DFT results

PET-OMat-S (machine-learned potential) gives C2PSbSc4 (Amm2) a volume of 17.0 Å³ per atom. rVV10 predicts that HfTe6Ti (P1) has a volume of 29.4 Å³ per atom. rVV10 predicts that Re2STe3 (P-1) has a volume of 24.8 Å³ per atom. SevenNet-l3i5 (machine-learned potential) gives Ir2Si (Pnma) a volume of 13.8 Å³ per atom. DFT (r2SCAN) predicts that AlLaZn (C2/m) has a volume of 23.1 Å³ per atom. DFT-PBEsol gives As6Mo2NbTa (Cm) a volume of 17.8 Å³ per atom. PET-MAD-S 1.6 (machine-learned potential) gives LuNb4Sc3Si4 (I4mm) a volume of 18.8 Å³ per atom. PET-OMat-S (machine-learned potential) gives Co3Ni2Pt3 (Immm) a volume of 12.8 Å³ per atom. MACE-MPA-0 (machine-learned potential) predicts that Ir3RhV6 (Amm2) has a volume of 13.5 Å³ per atom. PET-OMat-S (machine-learned potential) gives Cl5Cs2Tl3 (C2/m) a volume of 39.0 Å³ per atom. DFT (r2SCAN) gives SScSe (P-1) a volume of 21.5 Å³ per atom. DFT (LDA) predicts that PbSnSeTe (Pmm2) has a volume of 28.8 Å³ per atom. DFT-PBEsol predicts that Ge2Pd2Y (I4/mmm) has a volume of 17.8 Å³ per atom. DFT-PBEsol predicts that Ir2K2Se3Te (Cm) has a volume of 23.8 Å³ per atom. DFT (r2SCAN) predicts that InAlGa2As2P2 (Pm) has a volume of 22.8 Å³ per atom. MACE-MPA-0 (machine-learned potential) predicts that Hf2Mg3Pd6Ti (Cmmm) has a volume of 17.1 Å³ per atom. r²SCAN+rVV10 gives NbO6Sr2Ta (Fm-3m) a volume of 13.1 Å³ per atom. DFT-PBEsol predicts that Y2HfZrZn12 (P-6m2) has a volume of 16.5 Å³ per atom. DFT-PBEsol predicts that Co3CuNi (Cm) has a volume of 10.6 Å³ per atom. DFT-PBEsol gives GaSc6Zn (Amm2) a volume of 20.3 Å³ per atom. DFT (r2SCAN) predicts that MoO3 (P4/nmm) has a volume of 14.2 Å³ per atom. Experimentally, MoO3 (Pnma) has a volume of 12.69 Å³/atom (diffraction). DFT-PBEsol predicts that Hf2Pt2ZnCd (P-1) has a volume of 17.5 Å³ per atom. DFT (r2SCAN) predicts that F18GeSn2Sr3 (R32) has a volume of 16.2 Å³ per atom. rev-vdW-DF2 predicts that As4Bi4S3Se8Te (Pm) has a volume of 25.7 Å³ per atom. DFT-PBEsol predicts that CrNi3S4 (P-43m) has a volume of 16.8 Å³ per atom. MACE-MPA-0 (machine-learned potential) gives Na2O4PTl (I-42m) a volume of 15.2 Å³ per atom. DFT-PBEsol gives Cu2Ga4P2Se3S (C2) a volume of 20.5 Å³ per atom. r²SCAN+D4 predicts that RbBrF (I4/mmm) has a volume of 26.4 Å³ per atom. PET-OMat-S (machine-learned potential) predicts that Br4Cl2Rb3Tl3 (Cm) has a volume of 39.2 Å³ per atom. MACE-MPA-0 (machine-learned potential) predicts that Al2InNi3 (P4/mmm) has a volume of 13.2 Å³ per atom. PET-OMat-S (machine-learned potential) gives Ni7PtSn8 (P-3m1) a volume of 17.9 Å³ per atom. DFT-PBEsol predicts that Ba3O8Sr3Ti (C2/m) has a volume of 18.1 Å³ per atom.